DFT results

Compound	Space group	Case	Method	Result	experiment
3C-SiC	F-43m	+3% biaxial strain in the (111) plane, other dimensions held	GGA-PBEsol	frequency of the lowest Γ-point optical mode (negative values denote imaginary frequencies) 724.3 cm-1; mean high-frequency relative permittivity 7.236; long-wavelength refractive index n∞ averaged over polarisation directions 2.690; Δn (ne − no) -0.047	unstrained SiC (3C, F-43m): electronic permittivity 6.52 (300 K); unstrained SiC (6-layer polytype, P63mc): size of the birefringence 0.043 (at 589 nm, Thibault's sodium-light value); unstrained SiC (β, F-43m): refractive index 2.63 (at 589 nm)
zinc-blende cadmium(II) selenide	F-43m, cubic	-	GGA-PBEsol	electron band mass 0.05 m_0	CdSe (F-43m): electron mass 0.119 m_e (film, doped, 10.5 nm, 4.2 K, cyclotron resonance)